Simulation summary

Formula; Symmetry; Case; Method; Remark; Result; experimental value
trigonal barium beryllium sulfide (BaBeS2); No. 156; -; PET-OMat-S+D3(BJ) (machine-learned potential); -; softest optical mode frequency at q = 0 (negative if unstable) 48.44 cm-1; -
W3MoS7Te; -; isolated sheet, biaxially strained in plane by +2.4%; DFT (r2SCAN); doubtful; electron affinity (EA) 4.13 eV; -
H2Cd2SiO5; Imm2; -; DFT (r2SCAN); -; calculated E_gap 2.73 eV; -
monoclinic WMo3S3Te5; No. 6; -; rev-vdW-DF2; doubtful; electron band mass 0.61 m_0; -
beta-bismuth monoiodide; -; -; DFT (LDA); -; calculated E_gap 0.47 eV; band gap 0.12 eV (at 316 K, by angle-resolved photoemission, on a single crystal)
monoclinic niobium tungsten oxide (NbWO4); No. 14; under 6 GPa pressure; DFT (PBE); -; "lattice parameter a 4.985 angstrom; lattice constant b 5.031 angstrom; cell length c 5.023 angstrom; theoretical density 8.984 g cm⁻³; mean nearest-neighbour distance 2.024 angstrom; shortest Nb–X distance (X in the first shell) 2.055 angstrom"; -
orthorhombic rubidium selenide (Rb2Se5); No. 19; -; PBEsol+D3(BJ); -; hole effective mass mh* harmonically averaged over directions 1.445 m_0; -
Zn4Se2STe; Pm; -1.5% biaxial strain in the (010) plane; Stillinger-Weber (force field); -; "strain-induced change in total energy 4.364 meV/atom; avg. in-plane stress (+ = tension) -2.008 GPa"; -
orthorhombic hafnium titanium vanadium silicide (Hf2TiVSi4); No. 25; -; DFT (PBEsol); -; cell volume per atom 15.4 A^3/atom; -
monoclinic intermetallic TiW4; No. 12; under uniaxial strain of -0.75% in the [010] direction; PET-OMat-S (machine-learned potential); -; cell volume per atom 16.1 A^3/atom; -
tetragonal barium scandium tantalum oxide (Ba2ScTaO6); No. 123; -; DFT (r2SCAN); doubtful; hole effective mass mh* harmonically averaged over directions 1.659 m_0; -
monoclinic Ta6CAsN4; No. 6; under uniaxial strain of +1% in the [100] direction; DFT (PBE); -; "lattice parameter a 5.502 angstrom; lattice constant b 6.003 angstrom; cell length c 5.462 angstrom; theoretical density 13.04 g cm⁻³; mean nearest-neighbour distance 2.128 angstrom; shortest Ta–X distance (X in the first shell) 2.023 angstrom"; -
SnGe; P63mc; -; DFT (LDA); -; cell volume per atom 27.2 A^3/atom; -
monoclinic Cd4Hg4S7Se; No. 6; +1% biaxial (001) strain at constant perpendicular cell length; RPBE; -; "strain-induced change in total energy 2.041 meV/atom; avg. in-plane stress (+ = tension) 1.163 GPa"; -
orthorhombic tin germanide (SnGe5); No. 44; ε_biax = +1.6% in the (100) plane; GFN1-xTB (tight binding); -; cell volume per atom 25.9 A^3/atom; -
monoclinic Ni4SiV3; No. 6; -; DFT (PBEsol); -; magnetic moment per atom 0.17 μB/atom; -
tetragonal RbPbBr2I; No. 123; -; PBE+D3(BJ); -; calculated E_gap 1.21 eV; -
orthorhombic ytterbium silicide (YbSi); No. 63; under uniaxial strain of +1.6% in the [100] direction; DFT (PBEsol); -; softest optical mode frequency at q = 0 (negative if unstable) 82.14 cm-1; -
rhombohedral SiGe; No. 166; ε_biax = +2% in the (10-10) plane; Tersoff (force field); -; softest optical mode frequency at q = 0 (negative if unstable) 142.9 cm-1; -
bixbyite aluminum oxide; -; -; DFT (r2SCAN); -; cell volume per atom 8.8 A^3/atom; Al2O3 (R-3c): volume 8.47 Å³/atom (diffraction)
monoclinic CdZn3Se2Te2; No. 6; -; DFT (r2SCAN); -; cell volume per atom 26.9 A^3/atom; -
tetragonal indium silver hafnium oxide (InAgHf2O6); No. 121; -; SevenNet-0 (machine-learned potential); without LO-TO splitting; highest optical phonon frequency at Γ 813 cm-1; -
GeSi7; P-4m2; -; Tersoff (force field); without LO-TO splitting; highest optical phonon frequency at Γ 529 cm-1; -
cubic RbSe4I; No. 216; -; RPBE; -; softest optical mode frequency at q = 0 (negative if unstable) -129.5 cm-1; -